According to HSE06 hybrid DFT, La₂In₃AgS₈ (lanthanum indium silver sulfide) (Imm2, #44) has a calculated bandgap energy of 1.00 eV.
According to CAM-B3LYP, Be₄IrIn intermetallic (F4̄3m, #216) has a calculated bandgap energy of 2.57 eV.
At the MS1 level, Hf3GeO8 (Pmmm) shows a calculated bandgap energy of 2.02 eV.
At the r2SCAN+D3(BJ) level, Te₄Sb₃AsI₄ (Cm, #8) shows a calculated bandgap energy of 1.06 eV.
According to vdW-DF-cx, hcp Fe has a calculated bandgap energy of 0.00 eV. Experimentally, Fe (Im-3m) has a band gap of 0 eV (a metal, no gap).
At the vdW-DF2 level, Li₂O (lithium oxide) (Pnma, #62) ((001) biaxial strain, ε∥ = +2.4%, ε⊥ = 0) shows a calculated bandgap energy of 4.90 eV. In the lab, unstrained Li2O (Fm-3m) shows an optical gap of 6.6 eV (optical absorption).
At the HSE06 hybrid DFT level, SrMgRh2Ge2 (P-3m1) shows a calculated bandgap energy of 0.00 eV.
According to DFT-LDA, AsNS2F6 (C2/m) (at 0.5 GPa) has a calculated bandgap energy of 2.38 eV.